DFT results

Calculations on C2H5F6N2Sb (P21/c) with rVV10 yield a volume of 11.1 Å³ per atom. Experiment gives C2H5F6N2Sb (P21/c) a volume of 11.39 Å³/atom (143 K, diffraction).
Calculations on CuSnGeO₅ (C2/c) (on the lattice of CdSnGeO5) with DFT-LDA yield a largest local magnetic moment (spin contribution) of 0.560 μ_B.
With GGA-PBEsol, we obtain for RuPt2AgIr4 (R-3m) a volume of 14.9 Å³ per atom.
With HSE12s, we obtain for WPt₇ (Fm3̄m) a softest optical mode frequency at q = 0 (negative if unstable) of -36.95 cm⁻¹.